Calculated properties

inverse spinel NiFe₂O₄ (#74)
functional: PBE+U
heat of formation: -1.6 eV per atom
observed: NiFe2O4 (alloy, Fd-3m): formation enthalpy = -1.585 eV/atom (298.15 K, assessed experimental thermochemistry)

rock-salt PbTe
functional: PBE+D3
remark: without LO-TO splitting
ω_max(Γ): 47 cm⁻¹
observed: highest zone-centre phonon = 31.7 cm⁻¹ (a transverse optical mode, at 300 K)